DFT results

Crystal  Symmetry  System  experiment  Functional  Volume [A^3/atom]
orthorhombic SnZrO4  Pmmm  -  -  r2SCAN  13
β-Ca2SiO4  P21/c  -  volume 12.33 Å³/atom (diffraction)  r2SCAN  12
tetragonal Sn2TlBr5  I4/mcm  -  -  r²SCAN+rVV10  31
monoclinic Na3Se4  C2  -  -  vdW-DF-cx  27
monoclinic SiTeSe  P21/c  -  -  optB86b-vdW  30
chalcopyrite CuBTe2  -  -  -  r2SCAN  22
WMoSi4  P4/mmm  -  -  r2SCAN  13
rhombohedral AlBe16Pd4Li3  R3m  -  -  r2SCAN  10
cubic NbTl3Se4  I-43m  -  -  r²SCAN+rVV10  30
Cs8Pb7CdO12  R3  -  -  HSE06  28
rhombohedral Be4ZnSe5  R3m  -  -  r²SCAN+rVV10  18
orthorhombic NbTaHg2O6  Ima2  -  -  r2SCAN  15
tetragonal IrLaCa2Ba  P4/mmm  -  -  r2SCAN  40
tetragonal Mo2LaSi2C  P4/mmm  -  -  r2SCAN  16
monoclinic TaNaSi2O7  Pc  -  -  r2SCAN  14
rhombohedral Sn2Na4P2Cl3  R-3m  -  -  r2SCAN  23
hexagonal Pd2TeSe  P-6m2  -  -  r2SCAN  20
anti-NiAs-type RhB  -  -  -  r2SCAN  10
rhombohedral ZrSc2NaO2N2  R-3m  -  -  PBEsol  12
hexagonal MgGeO3  P63/mmc  no spin  MgGeO3 (C2/c): volume 10.88 Å³/atom (293 K, diffraction)  r²SCAN+U  10
tetragonal AlNb6Ta  I4/mmm  -  -  r2SCAN  18
tetragonal GaHg2CuS4  I-42m  -  -  HSE06  22
cubic ThBa6O8  Fm-3m  -  -  r2SCAN  22
monoclinic VRuO4  P2/c  -  -  r2SCAN  12
orthorhombic W3Nb  Immm  -  -  r2SCAN  16
orthorhombic SnRuMn  Cmcm  -  -  r2SCAN  17
trigonal Bi2Mg2Ca  P-3m1  -  volume 29.76 Å³/atom (diffraction)  r2SCAN  30
TiNbMn2Co4  P4/mmm  -  -  r2SCAN  13
hexagonal V3LiB8  P6/mmm  -  -  r2SCAN  8
orthorhombic Zn5Nd2Ge3  Amm2  -  -  r2SCAN  19
monoclinic Pd3Ni2  C2/m  -  -  r2SCAN  13
AcCuO2  R-3m  -  -  r²SCAN+U  20